DFT results

(11-20) rhombohedral V2IrC surface (space group R3m), 7.1 Å thick film
functional: HSE06 hybrid DFT
electronic density of states near the Fermi level (within about 0.2 eV): 0.540 states/eV per atom

W2TiMoSi4 (space group Pmm2), neutral Si vacancy (next to 4 Mo, 6 Si and 2 W), 32-atom cell, from the pure elements
functional: BEEF-vdW
remark: doubtful: it includes the strain energy of another functional's geometry
defect formation enthalpy ΔH_f: 2.64 eV

tetragonal Hf5BN4 (space group I4/m)
functional: DFT (PBEsol)
formation enthalpy: -1.76 eV/atom

orthorhombic CaB4O7 (space group Pmn21)
functional: HSE06 hybrid DFT
calculated largest energy gap near the Fermi level: 8.543 eV
calculated ε(lowest unoccupied) − ε(highest occupied): 8.543 eV

trigonal La3RhAl3Ge2 (space group P31m)
functional: LAK
electronic density of states near the Fermi level (within about 0.4 eV): 0.371 states/eV per atom

(001) orthorhombic Al2VO5 surface (space group Cmcm), 4.8 Å thick film
functional: N12
remark: doubtful: it includes the strain energy of another functional's geometry
surface formation energy: 1.50 J/m²

tetragonal NbRuCu (space group I4mm), point defect Ta(Nb), 1/9 substitution
functional: HSE06 hybrid DFT
ΔE_sub: -0.25 eV

La2SeF2Cl2 (space group R-3m), sheet, 1 layer
functional: HISS
calculated band-gap energy: 4.16 eV

ScZr4Ru5 (space group P4/mmm)
functional: r2SCAN meta-GGA
V/N: 17.2 Å3/atom

MoRu2Co (space group P-6m2)
functional: PET-OMat-S (machine-learned potential)
incompressibility: 227 GPa

CaMg5La2 (space group I4/mmm), (100) surface, 12.4 Å film
functional: DFT (PBEsol)
electronic density of states near the Fermi level (within about 0.2 eV): 0.970 states/eV per atom

Sc3BiTe2, (001) surface slab, roughly 12 angstroms thick, using the ordered phase's crystallographic axes
functional: DFT (PBEsol)
electronic density of states near the Fermi level (within about 0.2 eV): 0.779 states/eV per atom

La3Rh2CuIn3 (space group P31m), neutral Cu-on-In antisite, 27-atom cell
functional: r2SCAN meta-GGA
mean radial displacement of the defect's first coordination shell (positive outward): -0.040 angstrom
maximum atomic displacement in the host lattice: 0.101 angstrom

trigonal AsTe (space group P-3m1)
functional: rev-vdW-DF2
calculated ε(lowest unoccupied) − ε(highest occupied): 0.000 eV

wurtzite-stannite Ag2HgSnSe4, vanadium replacing Sn, 1/4 substitution
functional: TM
total magnetic moment per cell: 0.928 μB
largest local spin magnetic moment μ_spin: 1.021 μB

trigonal WMo2VSe8 (space group P3m1)
functional: BEEF-vdW
electronic density of states near the Fermi level (within about 0.4 eV): 0.174 states/eV per atom
spin polarization near E_F: -20.80 %
largest local spin magnetic moment μ_spin: 1.008 μB

(100) monoclinic AgIBr2 surface (space group C2/m), 14.7 Å thick film
functional: PBEsol+D3(BJ)
electron affinity χ: 5.36 eV

(001) clinopyroxene CaFeGe2O6 surface, 7.8 Å thick film
functional: r2SCAN meta-GGA
electron affinity χ: 3.06 eV

orthorhombic SrAg2GeS4 (space group I222)
functional: r2SCAN+SOC
calculated band-gap energy: 0.82 eV
expt.: SrAg2GeS4 (tetragonal Ag2BaGeS4 type, I-42m): band gap 1.73 eV (powder, diffuse reflectance)

(010) orthorhombic BaAu2GeTe4 surface (space group I222), 15.9 Å thick film
functional: HSE06 hybrid DFT
average nearest-neighbor distance: 2.724 angstrom
distance between the top and bottom atomic planes of the slab: 16.02 angstrom
shortest nearest-neighbor distance: 2.598 angstrom

Rh4Pd, (001) surface slab, ≈14-Å-thick layer, film plane {110} in the underlying cubic frame, outermost Rh exchanged for Pt
functional: HSE06 hybrid DFT
calculated band-gap energy: 0.00 eV

rhombohedral CaSn2Bi2 (space group R-3m)
functional: r2SCAN meta-GGA
a-axis lattice constant: 4.540 angstrom
c-axis lattice parameter: 27.44 angstrom
ρ_calc: 7.074 g/cm³
average nearest-neighbor distance: 3.093 angstrom
shortest nearest-neighbor distance: 3.045 angstrom

rhombohedral Cs4MgAsP (space group R3m)
functional: HSE06 hybrid DFT
incompressibility: 12 GPa

tetragonal Ba2ZnAl7 (space group P-4m2), point defect Sr(Ba), 1/8 substitution
functional: PET-OMAD-S (machine-learned potential)
ΔE_sub: 0.01 eV

LiNbO3-type MgTiO3 (space group R3c), point defect W(Mg), 1/8 substitution
functional: DFT-LDA
remark: doubtful: it includes the strain energy of another functional's geometry
ΔE_sub: 4.98 eV

monoclinic La2NiPtO6 (space group P21/c), neutral point defect Va(La), 40-atom supercell, elemental reference states
functional: DFT (PBEsol)
defect formation enthalpy ΔH_f: 10.05 eV

(100) tetragonal LaRuNiAs2 surface (space group P4/nmm), 6.4 Å thick film
functional: r2SCAN meta-GGA
electronic density of states near the Fermi level (within about 0.2 eV): 0.692 states/eV per atom

orthorhombic Pt2Cu5Ge (space group Pbam), point defect Ag(Pt), 1/8 substitution
functional: DFT (PBEsol)
ΔE_sub: 1.15 eV

monoclinic SrCa5Zn6 (space group C2/m), neutral point defect Va(Ca) (site 3 of 3), cell size N_atoms = 36
functional: r2SCAN meta-GGA
mean radial displacement of the defect's first coordination shell (positive outward): -0.780 angstrom
maximum atomic displacement in the host lattice: 0.976 angstrom

BaHfAs2 (space group R-3m), (11-20) surface, 10.0 Å film
functional: r2SCAN meta-GGA
surface formation energy: 0.85 J/m²

cubic RuIr7 (space group Fm-3m)
functional: r2SCAN meta-GGA
a-axis lattice constant: 7.672 angstrom

trigonal Mn6BGe2 (space group P31m), neutral point defect Mn(Ge), 27-atom supercell, elemental reference states
functional: r2SCAN meta-GGA
defect formation enthalpy ΔH_f: 2.13 eV